Calculated properties

| Compound | Space group | System | Theory | Result | experimental value |
|---|---|---|---|---|---|
| ordered Mg0.5Zn0.5O | R-3m | under uniaxial strain of +1.2% in the [0001] direction | PBE0@PBE | calculated VBM–CBM gap 4.79 eV | Mg0.5Zn0.5O (alloy): band gap = 4.5 eV (film, metastable solid solution) |
| ordered AgCl0.25I0.75 | P3m1 | under uniaxial strain of -1% in the [11-20] direction | PBE+D3(BJ) | unit-cell edge length a 4.412 Å; c-axis lattice parameter 14.01 Å; mass per unit volume 6.010 g/cm3; average nearest-neighbor distance ⟨dNN⟩ 2.778 Å; shortest Cl–neighbor distance in the first coordination shell 2.630 Å; d_max from Cl to its first coordination shell 2.701 Å | - |
| NaCoF4 | Cmmm | -1.5% biaxial strain in the (001) plane, other dimensions held | DFT-PBEsol | maximum spin magnetic moment on a single atom 3.091 Bohr magnetons; strain energy 3.088 meV atom⁻¹; half-trace of the in-plane stress tensor (compression negative) -1.850 GPa | - |
| AgGaO2 | R-3m | lattice fixed to that of AgInO2 | vdW-DF-cx | lowest ω_opt(Γ) (< 0 if imaginary) 76.14 1/cm | - |
| ordered AlAs0.5Sb0.5 | R3m | -4.5% [0001] uniaxial strain, lateral dimensions fixed | HSE06@PBE | calculated VBM–CBM gap 1.16 eV | - |
| ZrV2N3 | P-3m1 | - | PET-OMAD-S (machine-learned potential) | average volume per atom 9.5 Å³ per atom | - |
| AlB5P6 | P-6m2 | - | PBE+D3(BJ) | average volume per atom 17.0 Å³ per atom | - |
| ScBa2TaO6 | Amm2 | on the lattice of ScPb2TaO6 | DFT-PBE | calculated minimum direct band gap 1.657 eV | unstrained ScBa2TaO6 (Fm-3m): band gap = 4.66 eV (powder, diffuse reflectance) |